How well do first-principles methods describe Mn6(PO4)4·H2O (Cc)?

Volume
- calculated, r²SCAN+U: 11.47 Å³/atom
- lab: 11.39 Å³/atom (diffraction)
- lab: 11.43 Å³/atom (diffraction)